First-principles data

Task: estimate the HSE result for SnAu2BaS4 in I222.
Answer: calculated widest band gap in the vicinity of the Fermi level 1.683 eV and calculated HOMO-LUMO energy gap ΔE_HL 1.683 eV

Experiment gives GaS (3-layer polytype, R-3m) a band gap of 2.55 eV (film, room-temperature photoluminescence).
Q: What does MN12-SX give for a Zn-on-S substitution in GaS in R-3m (1 in 14)?
A: The calculated widest band gap in the vicinity of the Fermi level is 0.787 eV and the calculated HOMO-LUMO energy gap ΔE_HL is 0.182 eV.